First-principles data

Formula	Space group	Method	Remark	Calculated band gap [eV]	experiment
CuAl3As2Se2	#115	an optimally tuned hybrid with spin-orbit coupling	-	2.24	-
K2S	Fm-3m	HSE	-	3.36	-
Ag3O	#162	GGA-PBEsol	-	0.00	-
Cu2NiGeO5	#12	r2SCAN+U	-	1.66	-
BaNi2P3	Cmcm	r²SCAN	-	0.00	-
Pb3Zn3WO6(PO4)2	#150	r2SCANh	-	4.40	-
Y4Zr3O12	#1	HSE	-	5.89	-
ilmenite-type zinc metatitanate	#148	HSE	-	4.77	band gap 3.1 eV
Te2SeO7	#31	HSEsol	-	4.51	-
InAlTe3	#9	HSEsol	-	1.60	-
RhTe6Cl3	R-3c	HSE06+D3	-	1.65	-
CH2ClF (chlorofluoromethane)	#4	HSE	-	7.70	-
orthorhombic barium vanadium sulfide	#36	HSE	-	1.95	-
InSb(P2O7)2	#33	DD-r2SCANH with spin-orbit coupling	-	7.67	-
Os2Be2Al	#127	r²SCAN	-	0.00	-
Ca3Al4O9	#35	HSE	-	5.66	-
Nb2S9	#2	HSE	-	2.04	-
SrY2Se4	Pnma	G0W0 with spin-orbit coupling	-	2.78	-
LiInSe2 (lithium indium diselenide)	#33	G0W0 with spin-orbit coupling	-	3.05	band gap 2.83 eV (300 K, UV-vis-NIR transmission)
Ca5CrN5	#12	HSE	-	0.59	-
Pb2Ti3O8	Cmc21	HSE	-	3.70	-
KEr4Ge4	#62	r²SCAN	4f levels left out	0.00	-
CuVF6	#2	HSE	-	3.41	-
ZnInAlS4	I-4	HSE	-	3.30	-